DFT results

half-Heusler LiInSn (No. 216), Ge replacing In, 1 in 8
functional: DFT (PBE)
lattice parameter along the a axis: 6.760 Å
average distance from the impurity site to the 4 nearest atoms: 2.867 Å
volume change per atom: -0.809 %

Zn2SiO4 (I-42d)
functional: DFT (PBEsol)
lattice parameter along the a axis: 7.032 Å
cell length c: 6.440 Å
lab value: a = 7.007, c = 6.464 Å (diffraction structure refinement)

Mg2TeSe (P-4m2)
functional: DFT (PBEsol)
lattice parameter along the a axis: 4.383 Å
cell length c: 6.161 Å
calculated density: 3.581 g/cc
avg. NN distance r_NN: 2.642 Å
mean Te–neighbor distance (4 nearest neighbors): 2.759 Å

Zr3Ti4PdSi8 (Pm)
functional: DFT (PBE)
lattice parameter along the a axis: 8.513 Å
b-axis length: 3.702 Å
cell length c: 8.529 Å
lattice parameter β (conventional cell): 106.2 deg